First-principles data

crystal  space group  method  remark  energy of formation [eV/atom]  experiment
Ti3NbMn4  Pmmm  DFT (PBEsol)  -  -0.3  -
tetra-auricupride (AuCu)  -  DFT (r2SCAN)  -  -0.1  formation enthalpy -18 kJ/mol (at 320 K, by liquid tin solution calorimetry)
SrH2F4  Fddd  DFT-LDA  doubtful: it includes the strain energy of another functional's geometry  -2.9  -
Sc2Ir  Fd-3m  hybrid DFT (HSE06)  -  -0.9  -
BaSrScBiO6  R3  SOGGA  -  -2.5  -
Cs2GeF2BrCl3  Fmm2  hybrid DFT (HSE06)  -  -1.9  -
HfPtPd2  I4/mmm  PET-OMat-S (machine-learned potential)  -  -0.9  -
Hf2Te3  P2_1/m  SG4  doubtful: it includes the strain energy of another functional's geometry  -0.8  -